{"formula": "CSi2", "sg": "P3m1", "xc": "WC", "DOS near E_F (about ±0.4 eV) [states/eV per atom]": 0.203}
{"formula": "W3VS2Se6", "sg": "P3m1", "xc": "optB88-vdW", "DOS near E_F (about ±0.4 eV) [states/eV per atom]": 0.152, "spin polarisation in the vicinity of the Fermi level [%]": -16.47, "maximum atom-resolved spin moment [Bohr magnetons]": 0.834}
{"formula": "ZrVS4", "sg": "P-3m1", "xc": "DFT (LDA)", "DOS near E_F (about ±0.4 eV) [states/eV per atom]": 0.474, "spin polarisation in the vicinity of the Fermi level [%]": 50.82, "maximum atom-resolved spin moment [Bohr magnetons]": 0.969}
{"formula": "Chevrel-phase Mo6InSe8", "sg": "R-3", "case": "-1% (0001) biaxial strain", "xc": "GFN1-xTB (tight binding)", "DOS near E_F (about ±0.4 eV) [states/eV per atom]": 0.728, "strain energy per atom [meV per atom]": 1.113, "average in-plane stress (σ_xx + σ_yy)/2 (tensile > 0) [GPa]": -1.395}
{"formula": "RuCoNiAl6", "sg": "P-3m1", "case": "+2% (0001) biaxial strain", "xc": "DFT-r2SCAN", "DOS near E_F (about ±0.4 eV) [states/eV per atom]": 0.506}
{"formula": "L10 PtMn", "case": "+4.5% shear, axes [100] and [001]", "xc": "DFT-PBE", "DOS near E_F (about ±0.4 eV) [states/eV per atom]": 0.548, "maximum atom-resolved spin moment [Bohr magnetons]": 3.518, "strain energy per atom [meV per atom]": 10.80, "shear stress [GPa]": 5.230, "measured": "unstrained PtMn (P4/mmm): ordered moment 4.3 μB (powder, for Mn, 295 K, neutron diffraction)"}
{"formula": "ordered WSe0.75Te1.25", "sg": "Pm", "case": "+0.5% (001) biaxial strain", "xc": "DFT-r2SCAN", "DOS near E_F (about ±0.4 eV) [states/eV per atom]": 0.220}
{"formula": "Pb3C2Ge", "sg": "P3m1", "xc": "DFT (LDA)", "DOS near E_F (about ±0.4 eV) [states/eV per atom]": 0.213}